Computed values

ZnO2 [Pa-3, #205] | r2SCAN+D3(BJ)-ATM | computed widest band gap in the vicinity of the Fermi level 2.894 eV | computed ε(lowest unoccupied) − ε(highest occupied) 2.894 eV; vs expt.: ZnO2 (Pa-3): band gap 4.5 eV (nanostructure, optical measurement)
Cu3Au-type PtNi3, (111)-oriented surface, 4.2 Å film | PBEsol+SOC | surface energy per unit area 2.11 J/m²
NbO [Pm-3m], Ce substituting for Nb, 1 in 12 | TM (remark: doubtful: it includes the strain energy of another functional's geometry) | substitution energy 0.20 eV
BaLaAu2Zn2 [P-3m1, #164], gallium incorporated on the zinc sublattice, 1 in 8 | GGA-PBEsol | electronic density of states near the Fermi level (within about 0.4 eV) 0.704 states/eV per atom
HfPt2S6 [R-3, #148] | rVV10 | E_form -0.81 eV per atom
La4Ni4FeRu3Al8 [I-42m] | GGA-PBEsol | V/N 17.7 A^3/atom
AgAlO2 [I-42d, #122], (110)-oriented surface, 7.0 Å film | HISS | valence band maximum below the vacuum level 7.19 eV
VSn2NbS8 [P2/m, #10], chlorine incorporated on the sulfur sublattice (site 2 of 4), 1 in 16 | HISS | total spin moment per cell 5 μ_B | largest atomic spin magnetic moment 1.842 μ_B
MgZr3N [Pm-3m, #221], arsenic incorporated on the nitrogen sublattice, 1 in 8 | r²SCAN | lattice parameter along the a axis 4.589 Å | ⟨d⟩ from the doped site to its 6 NNs 2.493 Å | relative change in volume per atom 4.718 %
ordered Cd0.75Hg0.25Te [I-42m, #121], aluminum incorporated on the cadmium sublattice (site 2 of 2), 1 in 15 | GGA-PBEsol (remark: doubtful) | substitution energy 0.47 eV
MgZn2S3 [P31m, #157], phosphorus incorporated on the sulfur sublattice (next to 4 Zn), 1 in 18 | HSE (remark: doubtful: it includes the strain energy of another functional's geometry) | substitution energy 3.06 eV
YCuAl2 [C2/m, #12], lanthanum incorporated on the yttrium sublattice (20-fold site), 1 in 9 | GGA-PBEsol | substitution energy -0.03 eV
Ra2PbTeO6 [Fm-3m, #225], (110)-oriented surface, 6.2 Å film | GGA-PBEsol | EA 2.85 eV
Sr2YCu3O6 [P4/mmm, #123], (101)-oriented surface, 3.6 Å film | r²SCAN | electronic density of states near the Fermi level (within about 0.2 eV) 1.243 states/eV per atom
SiSe2 [P-4m2] | r2SCAN+D3(BJ) (remark: doubtful) | harmonic mean of the directional hole effective masses 0.703 m_0
SrIrCoSi2 [I-4m2, #119], (100)-oriented surface, 8.0 Å film | optB88-vdW (remark: doubtful: it includes the strain energy of another functional's geometry) | surface energy per unit area 1.70 J/m²
AuAsTe [C2/m] | r²SCAN | shortest interatomic distance 2.489 Å
IrCoPtAl [P4mm, #99], (110)-oriented surface, 5.9 Å film | r²SCAN | electron work function 4.87 eV
Ba5Cr5O14 [P-3m1, #164] | HSE (remark: not the ground state; doubtful) | computed widest band gap in the vicinity of the Fermi level 1.526 eV
VMoO5 [P4/n], Lu substituting for Mo, 1 in 4 | HSE (remark: doubtful: the average over energy may be far from the value at the Fermi level itself, and can even change the other way) | electronic density of states near the Fermi level (within about 0.4 eV) 0.093 states/eV per atom
Ni4Ag3In3 [P-3m1, #164] | r²SCAN | electronic density of states near the Fermi level (within about 0.4 eV) 0.553 states/eV per atom
BiSF, oxygen incorporated on the sulfur sublattice in a sheet, 25% O | HSE | distance between the outermost atomic planes 2.616 Å | ⟨d⟩ from the doped site to its 3 NNs 2.272 Å | ΔA_atom/A_atom -3.091 %
In3Ga2AlSb6 [Pm] | r²SCAN | lattice parameter along the a axis 7.791 Å | lattice parameter b 4.486 Å | cell parameter along the c axis 10.98 Å
ScSbSeTe2 [C2/m, #12], 2D form, 1 layer | r2SCAN+D3(BJ) | E_form -0.88 eV per atom